Task: estimate the MACE-MPA-0 (machine-learned potential) result for cubic Ag2O (Pn-3m).
Answer: volume 18.8 Å^3/atom
Experimentally, it has a volume of 17.98 Å³/atom (diffraction).

Task: estimate the PBE result for silver-site lead (Pb_{Ag}) in AgCrSe2 (No. 160) (under +1% of biaxial strain in the (0001) plane, 1 in 7).
Answer: cell spin magnetic moment 22 μB and highest spin magnetic moment among all atomic sites 3.017 μB

Q: What does PBE+D3(BJ) give for the (110) face of antifluorite Mg2Sn (No. 225) (9.5 Å film)?
A: The E_vac − E_CBM is 3.51 eV.

Q: What does PBE give for a slab cut parallel to the (001) plane of MgTe (about 12 Å thick, with Se for the outermost Te)?
A: The mean NN distance is 2.721 Å, the thickness d from the bottommost to the topmost atom is 8.915 Å and the nearest-neighbour distance from a substitution site to the rest of the slab is 2.650 Å.

Task: estimate the PBE+D3(BJ) result for a neutral vacant bismuth site (Va_{Bi}) in BiF5 (No. 87) (24-atom cell).
Answer: calculated gap between the highest occupied and lowest unoccupied levels 0.045 eV

Q: What does SevenNet-0 (machine-learned potential) give for AsPNb2O8 (No. 7)?
A: The bulk modulus is 54 GPa.

Task: estimate the PBE result for the (11-20) surface of GaAlN2 (R-3m) (5.8 Å film) (remark: doubtful: it includes the strain energy of another functional's geometry).
Answer: surface energy σ 2.14 J/m2

Task: estimate the PBE0 result for SnSiC2 (P63mc).
Answer: calculated maximum gap around the Fermi energy 3.155 eV and calculated gap between the highest occupied and lowest unoccupied levels 3.155 eV

Q: What does LDA give for PbSiGe2 (No. 8)?
A: The ΔHf is 0.17 eV per atom.

Q: What does LAK give for ScInAl2O6 (No. 146)?
A: The volume is 10.2 Å^3/atom.

Q: What does PET-OMat-S+D3(BJ) (machine-learned potential) give for P substituting for Te in Sb2Se2Te (R-3m) (1 in 7)?
A: The ΔE_sub is 0.87 eV.

Q: What does PBEsol give for RuTe2 (Pa-3) (remark: doubtful: it includes the strain energy of another functional's geometry)?
A: The ΔHf is -0.36 eV per atom.
In the lab, it shows a formation enthalpy of -121.1 kJ/mol (powder, 298.15 K, Knudsen effusion mass spectrometry at 860-1030 K).

Q: What does PBE give for a neutral vacant nitrogen site (Va_{N}) in NbN (No. 109) (36-atom cell)?
A: The average outward breathing displacement of the defect's nearest neighbours is 0.017 Å and the largest displacement magnitude among host-lattice atoms is 0.028 Å.

Q: What does PW91 give for Cd3SeTe2 (No. 156)?
A: The calculated band-gap energy is 0.43 eV.

Q: What does revPBE give for the (110) face of alpha-CsCl (11.5 Å film) (remark: doubtful: it includes the strain energy of another functional's geometry)?
A: The surface energy σ is 0.05 J/m2.

Q: What does PBEsol give for the (001) surface of Ni (Fm-3m) (10.4 Å film)?
A: The surface energy σ is 2.67 J/m2.
In the lab, Ni (Fm-3m) shows a mean surface energy of 1.94 J/m² (at melting point, in vacuum, zero creep).